Calculated properties

| Crystal | Symmetry | System | Method | Result | expt. |
|---|---|---|---|---|---|
| rutile zinc fluoride | #136 | +3% [001] uniaxial strain | GW (G0W0 from PBE) | computed Eg^dir 6.865 eV | unstrained ZnF2 (P42/mnm): band gap = 7.0 eV |
| L12 Pt3Zn | #221 | - | PET-OMAD-S (machine-learned potential) | mean atomic volume 15 Å3/atom | volume = 14.75 Å³/atom (diffraction) |